First-principles data

PBEsol run on orthorhombic Ti5MnIr6 (space group Immm, orthorhombic), Zr at the Ti position (next to 8 Ir), sublattice concentration 1/10 finished: ΔE_sub = 1.0 eV
HSE06 run on Y2Ir3PtSi4 (space group C222), As substituting for Si (site 3 of 3), 1 in 12 finished: mean density of states in a window of roughly ±0.4 eV centred on EF = 0.319 states/eV per atom
PBEsol run on tetragonal LaRuNiAs2 (space group P4/nmm, tetragonal), (100) face, 6.4-Å-thick slab finished: γ_surf = 1.4 J/m²
HISS run on SrMgZn2F8 (space group Cmmm), (010) surface, 10.6 Å film (remark: doubtful: it includes the strain energy of another functional's geometry) finished: γ_surf = 0.4 J/m²
r2SCAN run on D022 VAl3 (space group I4/mmm) finished: lattice parameter a = 3.744 Å, lattice constant c = 8.241 Å [measured: a = 3.78, c = 8.321 Å (diffraction)]
PET-MAD-S 1.6 (machine-learned potential) run on orthorhombic Sr3AsBi (space group Pmmn, orthorhombic) finished: formation energy = -1.2 eV/atom
r2SCAN+rVV10 run on monoclinic PbCO2Cl (space group C2/m, monoclinic), B at the C position, sublattice concentration 1/8 finished: cell spin magnetic moment = 1 μB, maximum spin magnetic moment on a single atom = 0.113 μB
r2SCAN run on hexagonal Ca3AsP2 (space group P-62m, hexagonal), neutral Ca monovacancy (site 1 of 2), periodic cell with 36 atoms finished: computed maximum gap around the Fermi energy = 0.498 eV, computed electronic gap between occupied and empty levels = 0.000 eV
PBEsol run on RhPt4 (space group R-3m), (10-11) surface, 4.8 Å film finished: γ_surf = 2.2 J/m²
BEEF-vdW run on monoclinic ordered PbSe0.25Te0.75 (space group C2/m, monoclinic), neutral Pb monovacancy (site 2 of 5), 48-atom supercell, elemental reference states (remark: doubtful: it includes the strain energy of another functional's geometry) finished: formation enthalpy = 1.9 eV
r2SCAN+D3(BJ) run on monoclinic ordered Hf0.25Zr0.5Ti0.25N (space group C2/m, monoclinic), (010) face, 6.3-Å-thick slab (remark: doubtful: it includes the strain energy of another functional's geometry) finished: γ_surf = 3.3 J/m²
LDA run on MgGeN2 (space group I-42d), (110) surface, 8.3 Å film finished: EA = 3.6 eV
r2SCAN+rVV10 run on Cu3Au-type Mn3Sb finished: average volume per atom = 16 Å3/atom
r2SCAN+SOC run on monoclinic LuBiO4 (space group P2/c, monoclinic), (010) face, 10.8-Å-thick slab (remark: doubtful: the cells may differ in a second way, such as a distortion that only some of them made, so their differences needn't come from the stated change) finished: computed bandgap = 1.4 eV
HISS+SOC run on orthorhombic zirconium monogermanide (ZrGe) (space group Pnma, orthorhombic), (110) face, 6.8-Å-thick slab finished: mean density of states in a window of roughly ±0.2 eV centred on EF = 0.399 states/eV per atom
PBEsol run on monoclinic CsTaAsPO8 (space group Cm, monoclinic) (remark: doubtful: two programs disagree under PBEsol) finished: electron effective mass = 1.64 mₑ
PBEsol run on rhombohedral Y3Mn3S8 (space group R-3m, rhombohedral), Fe at the Mn position (4-fold site), sublattice concentration 1/6 (remark: not the ground state) finished: mean density of states in a window of roughly ±0.4 eV centred on EF = 0.310 states/eV per atom, DOS spin polarization near EF = 2.17 %, cell spin magnetic moment = 27.38 μB, maximum spin magnetic moment on a single atom = 4.109 μB
HSE06 run on hexagonal TiCoGe (space group P63mc, hexagonal), (10-10) face, 13.7-Å-thick slab finished: mean density of states in a window of roughly ±0.2 eV centred on EF = 0.550 states/eV per atom
r2SCAN run on Ru2IrCuAl2 (space group P4/mmm), (110) surface, 8.4 Å film finished: mean density of states in a window of roughly ±0.2 eV centred on EF = 0.892 states/eV per atom
r2SCAN run on tetragonal ScZr4Cu (space group P4/mmm, tetragonal), (110) face, 4.5-Å-thick slab finished: mean nearest-neighbor separation = 2.793 Å, distance between the top and bottom atomic planes of the slab = 2.179 Å, minimum distance between any two atoms = 2.597 Å
HSE06 run on tetragonal rubidium calcium chloride (RbCaCl3) (space group P4/mbm, tetragonal), (101) face, 8.7-Å-thick slab finished: EA = 1.9 eV
r2SCAN run on Ti3Co3RuAl (space group C2221) finished: mean density of states in a window of roughly ±0.4 eV centred on EF = 0.396 states/eV per atom, DOS spin polarization near EF = 79.28 %, maximum spin magnetic moment on a single atom = 1.213 μB, mixing energy relative to Ti3Ru4Al and Ti3Co4Al in the I4/mmm structure = 17.35 meV per atom
PBEsol run on hexagonal BaTlSb (space group P63mc, hexagonal) finished: min. optical phonon freq. at Γ (imag. as negative) = 41.27 cm^-1
MS-B86bl run on tetragonal La2ScAg (space group P4mm, tetragonal), (110) face, 20.1-Å-thick slab (remark: doubtful: it includes the strain energy of another functional's geometry) finished: γ_surf = 0.8 J/m²